Computed values

| formula | symmetry | functional | result | experiment |
|---|---|---|---|---|
| ordered In0.2Al0.8Sb | #82 | DFT-PBEsol | c13 39.01 GPa; c33 76.69 GPa; c44 34.96 GPa; Poisson's ratio (Voigt–Reuss–Hill average) 0.275; Vickers hardness HV from an empirical formula 4.112 GPa; speed of sound (longitudinal, polycrystalline) 4.378 km s⁻¹ | - |
| AgPdSc | #107 | DFT-PBEsol | c13 93.37 GPa; c33 182.6 GPa; c44 54.30 GPa; Poisson's ratio (Voigt–Reuss–Hill average) 0.360 | - |
| CoIr2Sc3 | #164 | DFT-r2SCAN | c13 97.86 GPa; c33 254.2 GPa; c44 69.47 GPa; maximum site-projected spin moment 1.356 Bohr magnetons; Poisson's ratio (Voigt–Reuss–Hill average) 0.290; speed of sound (longitudinal, polycrystalline) 5.023 km s⁻¹ | - |
| Pd4Ni4Pt | I4/mmm | DFT-PBEsol | c13 185.5 GPa; c33 267.2 GPa; c44 116.2 GPa; highest zone-center phonon frequency of the computed cell 233.6 1/cm; maximum site-projected spin moment 0.797 Bohr magnetons; Pd4Ni5–Pd4Pt5 mixing energy (I4/mmm endmembers as reference) -2.707 meV atom⁻¹ | - |
| AgRuZrSc | #99 | DFT-PBEsol | c13 106.4 GPa; c33 129.9 GPa; c44 48.33 GPa; Poisson's ratio (Voigt–Reuss–Hill average) 0.354; speed of sound (longitudinal, polycrystalline) 4.694 km s⁻¹; speed of sound (shear waves, polycrystal) 2.230 km s⁻¹ | - |
| ScHfN | P3m1 | DFT-PBEsol | c13 66.96 GPa; c33 252.8 GPa; c44 11.82 GPa; Poisson's ratio (Voigt–Reuss–Hill average) 0.359 | - |
| Y2SSeH2 | #164 | DFT-PBEsol | c13 43.81 GPa; c33 179.1 GPa; c44 74.33 GPa; Poisson's ratio (Voigt–Reuss–Hill average) 0.191; speed of sound (longitudinal, polycrystalline) 6.026 km s⁻¹; speed of sound (shear waves, polycrystal) 3.723 km s⁻¹ | - |
| Mn3CdGe2 | P6/mmm | DFT-PBEsol | c13 90.96 GPa; c33 213.1 GPa; c44 69.64 GPa; maximum site-projected spin moment 2.343 Bohr magnetons; Poisson's ratio (Voigt–Reuss–Hill average) 0.264; speed of sound (longitudinal, polycrystalline) 5.148 km s⁻¹ | - |
| FeCoNi | P4/mmm | DFT-PBEsol | c13 168.9 GPa; c33 308.3 GPa; c44 139.8 GPa; maximum site-projected spin moment 2.406 Bohr magnetons; Poisson's ratio (Voigt–Reuss–Hill average) 0.295; speed of sound (longitudinal, polycrystalline) 6.141 km s⁻¹ | FeCoNi (alloy, Fm-3m): Poisson's ratio = 0.34 (isotropic average from single-crystal sound velocities) |
| Ni2Co3Rh | #156 | DFT-r2SCAN | c13 128.8 GPa; c33 394.7 GPa; c44 83.96 GPa; maximum site-projected spin moment 2.007 Bohr magnetons; Poisson's ratio (Voigt–Reuss–Hill average) 0.313; speed of sound (longitudinal, polycrystalline) 6.063 km s⁻¹ | - |
| Co3Pd2 | P63/mmc | DFT-PBEsol | c13 136.7 GPa; c33 380.4 GPa; c44 76.03 GPa; maximum site-projected spin moment 1.910 Bohr magnetons; Poisson's ratio (Voigt–Reuss–Hill average) 0.312 | - |
| GaIn2Zr | #139 | DFT-PBEsol | c13 46.70 GPa; c33 172.3 GPa; c44 65.95 GPa; Poisson's ratio (Voigt–Reuss–Hill average) 0.228; speed of sound (longitudinal, polycrystalline) 4.730 km s⁻¹; speed of sound (shear waves, polycrystal) 2.807 km s⁻¹ | - |
| AgCo | #164 | DFT-PBEsol | c13 94.56 GPa; c33 247.9 GPa; c44 43.05 GPa; maximum site-projected spin moment 1.787 Bohr magnetons; Poisson's ratio (Voigt–Reuss–Hill average) 0.339 | - |
| ScBi3S6 | R-3 | DFT (LDA) | c13 58.30 GPa; c33 74.64 GPa; c44 18.98 GPa; Poisson's ratio (Voigt–Reuss–Hill average) 0.384 | - |
| Fe6SiGe2 | #189 | DFT-PBEsol | c13 172.4 GPa; c33 192.8 GPa; c44 98.12 GPa; maximum site-projected spin moment 2.284 Bohr magnetons; Poisson's ratio (Voigt–Reuss–Hill average) 0.347; speed of sound (longitudinal, polycrystalline) 5.947 km s⁻¹ | - |
| Al3PtTi2 | #194 | DFT-PBEsol | c13 93.39 GPa; c33 287.5 GPa; c44 90.92 GPa; maximum site-projected spin moment 0.176 Bohr magnetons; Poisson's ratio (Voigt–Reuss–Hill average) 0.240; speed of sound (longitudinal, polycrystalline) 6.327 km s⁻¹ | - |
| Rh5Fe4Mg | #123 | DFT-PBEsol | c13 151.3 GPa; c33 261.2 GPa; c44 116.6 GPa; maximum site-projected spin moment 3.221 Bohr magnetons; Poisson's ratio (Voigt–Reuss–Hill average) 0.300; speed of sound (longitudinal, polycrystalline) 5.736 km s⁻¹ | - |
| CsReCl6 | R-3 | DFT-PBEsol | c13 5.45 GPa; c33 25.31 GPa; c44 3.87 GPa; maximum site-projected spin moment 1.248 Bohr magnetons; Poisson's ratio (Voigt–Reuss–Hill average) 0.308; speed of sound (longitudinal, polycrystalline) 2.060 km s⁻¹ | - |
| Ni5Mn | #189 | DFT-PBEsol | c13 120.6 GPa; c33 397.4 GPa; c44 74.10 GPa; maximum site-projected spin moment 2.913 Bohr magnetons; Poisson's ratio (Voigt–Reuss–Hill average) 0.305; speed of sound (longitudinal, polycrystalline) 5.949 km s⁻¹ | - |
| Ni5Pt3 | #123 | DFT-r2SCAN | c13 192.2 GPa; c33 260.8 GPa; c44 137.3 GPa; maximum site-projected spin moment 0.927 Bohr magnetons; Poisson's ratio (Voigt–Reuss–Hill average) 0.319; speed of sound (longitudinal, polycrystalline) 4.925 km s⁻¹ | - |
| Al2Rh3Fe | #123 | DFT-PBEsol | c13 170.9 GPa; c33 313.5 GPa; c44 127.5 GPa; maximum site-projected spin moment 3.165 Bohr magnetons; Poisson's ratio (Voigt–Reuss–Hill average) 0.296; speed of sound (longitudinal, polycrystalline) 6.287 km s⁻¹ | - |
| Zn2AgMg | #119 | DFT-PBEsol | c13 75.20 GPa; c33 85.05 GPa; c44 37.09 GPa; Poisson's ratio (Voigt–Reuss–Hill average) 0.386; speed of sound (longitudinal, polycrystalline) 3.909 km s⁻¹; speed of sound (shear waves, polycrystal) 1.687 km s⁻¹ | - |
| AuNiPdTi | #119 | DFT-PBEsol | c13 157.5 GPa; c33 293.6 GPa; c44 102.5 GPa; Poisson's ratio (Voigt–Reuss–Hill average) 0.331; speed of sound (longitudinal, polycrystalline) 5.002 km s⁻¹; speed of sound (shear waves, polycrystal) 2.515 km s⁻¹ | - |
| ZnCrTi2 | #123 | DFT-PBEsol | c13 111.1 GPa; c33 173.6 GPa; c44 31.63 GPa; Poisson's ratio (Voigt–Reuss–Hill average) 0.360; speed of sound (longitudinal, polycrystalline) 5.710 km s⁻¹; speed of sound (shear waves, polycrystal) 2.673 km s⁻¹ | - |
| ordered AlAs0.5Sb0.5 | #122 | optB86b-vdW | c13 44.88 GPa; c33 89.57 GPa; c44 43.28 GPa; Poisson's ratio (Voigt–Reuss–Hill average) 0.265; Vickers hardness HV from an empirical formula 5.037 GPa | - |
| Fe4Co3Ni9 | R-3m | DFT-PBEsol | c13 120.2 GPa; c33 441.1 GPa; c44 98.86 GPa; maximum site-projected spin moment 2.845 Bohr magnetons; Poisson's ratio (Voigt–Reuss–Hill average) 0.292 | - |
| Cu2NiMo | #99 | DFT-PBEsol | c13 167.0 GPa; c33 264.2 GPa; c44 130.9 GPa; Poisson's ratio (Voigt–Reuss–Hill average) 0.316; speed of sound (longitudinal, polycrystalline) 5.784 km s⁻¹; speed of sound (shear waves, polycrystal) 2.998 km s⁻¹ | - |
| Ga2Co3 | #123 | DFT-PBEsol | c13 183.7 GPa; c33 236.4 GPa; c44 134.9 GPa; maximum site-projected spin moment 1.816 Bohr magnetons; Poisson's ratio (Voigt–Reuss–Hill average) 0.328; speed of sound (longitudinal, polycrystalline) 5.749 km s⁻¹ | - |
| Mn3Nb2Si | #194 | DFT-r2SCAN | c13 78.72 GPa; c33 371.9 GPa; c44 92.93 GPa; maximum site-projected spin moment 1.798 Bohr magnetons; Poisson's ratio (Voigt–Reuss–Hill average) 0.223; speed of sound (longitudinal, polycrystalline) 6.439 km s⁻¹ | - |
| Pd4Fe | #87 | DFT-r2SCAN | c13 166.7 GPa; c33 218.3 GPa; c44 84.48 GPa; maximum site-projected spin moment 3.580 Bohr magnetons; Poisson's ratio (Voigt–Reuss–Hill average) 0.366; speed of sound (longitudinal, polycrystalline) 4.822 km s⁻¹ | - |
| ZrHfN | #156 | DFT-PBEsol | c13 98.19 GPa; c33 330.6 GPa; c44 38.12 GPa; Poisson's ratio (Voigt–Reuss–Hill average) 0.333; speed of sound (longitudinal, polycrystalline) 5.023 km s⁻¹; speed of sound (shear waves, polycrystal) 2.512 km s⁻¹ | - |
| CoFe4Zr5 | #123 | DFT-PBEsol | c13 122.9 GPa; c33 237.4 GPa; c44 45.88 GPa; maximum site-projected spin moment 0.529 Bohr magnetons; Poisson's ratio (Voigt–Reuss–Hill average) 0.352; speed of sound (longitudinal, polycrystalline) 5.476 km s⁻¹ | - |